First-principles data

ordered Si0.4Ge0.6 (space group Imma, No. 74)
functional: HISS+SOC
theoretical smallest direct gap: 1.200 eV

yttrium orthovanadate (space group P4/nbm, No. 125)
functional: DFT-HSE06
remark: doubtful: it includes the strain energy of another functional's geometry
total energy with respect to the I41/amd structure: 102.6 meV/atom

anti-CdCl2-type diyttrium carbide
functional: SOGGA
average DOS within approximately ±0.2 eV of the Fermi level: 0.913 states/eV per atom
Fermi velocity averaged over the Fermi surface: 2.257 10⁵ m/s

ordered LiBeP0.5As0.5 (space group P4mm, No. 99)
functional: DFT-HSE06
atomic volume: 13.5 Å³ per atom

SrYScTe4 (space group P2/m), +2.4% biaxial strain in the (001) plane
functional: DFT-HSE06
theoretical E_gap: 1.42 eV

S1 Se3 Sn1 Zn2 (space group Cm, No. 8)
functional: DFT-HSE06
Se–neighbour distance averaged over the 3 closest atoms: 2.499 Å
S–neighbour distance averaged over the 3 closest atoms: 2.383 Å

wolframite nickel tungstate
functional: SevenNet-l3i5 (machine-learned potential)
remark: not the ground state; without LO-TO splitting
highest Γ-point phonon frequency: 846 1/cm
lab value: highest zone-centre phonon 887 cm⁻¹ (powder, Raman scattering)

ordered CdAl0.75Ga0.25AsO (space group P1, No. 1)
functional: DFT-PBEsol
theoretical smallest direct gap: 0.348 eV

ordered Ga0.25Al0.75As0.75Sb0.25 (space group Pmm2, No. 25)
functional: DFT-PBEsol
bulk modulus B0: 66 GPa

TaCuGa2 (space group P4/mmm)
functional: DFT-PBEsol
average DOS within approximately ±0.2 eV of the Fermi level: 0.222 states/eV per atom
Fermi velocity averaged over the Fermi surface: 7.790 10⁵ m/s
Voigt–Reuss–Hill shear modulus: 81.84 GPa
VRH-averaged elastic modulus E: 209.9 GPa
single-crystal elastic constant C11: 247.6 GPa
single-crystal elastic constant C12: 116.2 GPa

vanadium digermanide (space group I4/mmm, No. 139)
functional: PBEsol+DMFT
largest long-lived d-shell local moment in the paramagnetic state: 0.214 Bohr magnetons
largest instantaneous d-electron local moment: 1.903 Bohr magnetons
quasiparticle mass renormalisation: 1.256

Co2 Nb1 Ru1 (space group P4/mmm, No. 123)
functional: DFT-HSE06
wavenumber of the lowest-lying optical phonon at the Brillouin zone centre (negative if imaginary): 178.8 1/cm

Cu1 Nb1 Ta1 W1 (space group P4mm, No. 99)
functional: DFT-PBEsol
Debye temperature from elastic constants: 302.0 K

As2 Ba1 (space group P21/m, No. 11), fixed CaAs2 cell
functional: DFT-PBEsol
wavenumber of the lowest-lying optical phonon at the Brillouin zone centre (negative if imaginary): 86.77 1/cm

O8 Sn1 V3 (space group Immm, No. 71)
functional: DFT-PBEsol
average DOS within approximately ±0.4 eV of the Fermi level: 0.447 states/eV per atom
spin polarisation of the electronic states near the Fermi level: 89.71 %
Voigt–Reuss–Hill shear modulus: 102.4 GPa
VRH-averaged elastic modulus E: 267.7 GPa
frequency of the highest optical mode at Γ in the computed cell: 713.3 1/cm
highest spin magnetic moment among all atomic sites: 0.980 Bohr magnetons

In3 Sn2 (space group P-3m1, No. 164)
functional: DFT-HSE06
wavenumber of the lowest-lying optical phonon at the Brillouin zone centre (negative if imaginary): 40.23 1/cm

Ba4Ga3Si5 (space group P3m1)
functional: DFT-PBEsol
atomic volume: 25.4 Å³ per atom

ordered Sn0.5Ge0.5O2 (space group Pmn21, No. 31)
functional: DFT-r2SCAN
wavenumber of the lowest-lying optical phonon at the Brillouin zone centre (negative if imaginary): 122.9 1/cm
Tr(κL)/3 at 300 K: 22.67 W/m-K
mean κ_lat of the monoisotopic crystal at T = 300 K: 23.42 W/m-K

Bi1 Sc1 Zr1 (space group I4/mmm, No. 139)
functional: DFT-HSE06
average DOS within approximately ±0.2 eV of the Fermi level: 0.798 states/eV per atom
Voigt–Reuss–Hill shear modulus: 37.13 GPa
VRH-averaged elastic modulus E: 96.86 GPa
single-crystal elastic constant C11: 112.0 GPa
single-crystal elastic constant C12: 70.11 GPa
single-crystal elastic constant C13: 54.11 GPa

ordered Mg0.5Hg0.5Se0.75Te0.25 (space group P3m1, No. 156)
functional: DFT-r2SCAN
wavenumber of the lowest-lying optical phonon at the Brillouin zone centre (negative if imaginary): 18.24 1/cm

Cu2 O2 Sn1 (space group C2/c, No. 15), fixed Cu2PbO2 cell
functional: DFT-HSE06
theoretical smallest direct gap: 2.160 eV

hexagonal-diamond Ge (space group P63/mmc), +1.2% biaxial strain in the (11-20) plane
functional: AM05
remark: without LO-TO splitting
highest Γ-point phonon frequency: 282 1/cm
lab value: unstrained Ge (4-layer polytype, P63/mmc): highest zone-centre phonon 299 cm⁻¹ (powder, Raman)

ordered CdS0.25Se0.5Te0.25 (space group R3m, No. 160), biaxially strained by +2% in the (10-10) plane
functional: r2SCAN+SOC
atomic volume: 30.0 Å³ per atom

Rb2TeO3 (space group P321), -1.5% biaxial strain in the (0001) plane
functional: r2SCAN+SOC
E_strained − E_unstrained: 1.904 meV/atom
mean in-plane stress (negative in compression): -0.901 GPa

Na3TeF (space group Pm-3m)
functional: HSE12+SOC
wavenumber of the lowest-lying optical phonon at the Brillouin zone centre (negative if imaginary): 109.0 1/cm

Ag5 Ca1 Ga1 (space group I-4m2, No. 119)
functional: DFT (LDA)
atomic volume: 17.8 Å³ per atom

Cu2 Ni1 Sc3 (space group Cmmm, No. 65), at a pressure of 2 GPa
functional: DFT-r2SCAN
longest Ni–neighbour distance in the first coordination sphere: 2.763 Å
ΔV/V0: -1.873 %

ordered MgSe0.8Te0.2 (space group R3m, No. 160)
functional: PET-OMat-S (machine-learned potential)
Voigt–Reuss–Hill shear modulus: 14.51 GPa
VRH-averaged elastic modulus E: 38.99 GPa
single-crystal elastic constant C11: 65.01 GPa
single-crystal elastic constant C12: 31.59 GPa
single-crystal elastic constant C13: 27.60 GPa
single-crystal elastic constant C33: 70.25 GPa

TiNbAu (space group P4/nmm)
functional: rev-vdW-DF2
E_form: -0.33 eV/atom

ordered AlP0.4As0.4Sb0.2 (space group Imm2, No. 44)
functional: DFT-PBEsol
atomic volume: 23.0 Å³ per atom

discandium carbide (space group P-3m1, No. 164)
functional: r2SCAN+D3(BJ)-ATM
average DOS within approximately ±0.2 eV of the Fermi level: 0.760 states/eV per atom
Fermi velocity averaged over the Fermi surface: 2.197 10⁵ m/s

MgZn2P2 (space group P-3m1)
functional: DFT-PBEsol
hole conductivity effective mass (directional harmonic mean): 0.280 m_e
Voigt–Reuss–Hill shear modulus: 42.96 GPa
VRH-averaged elastic modulus E: 109.2 GPa
single-crystal elastic constant C11: 159.4 GPa
single-crystal elastic constant C12: 56.60 GPa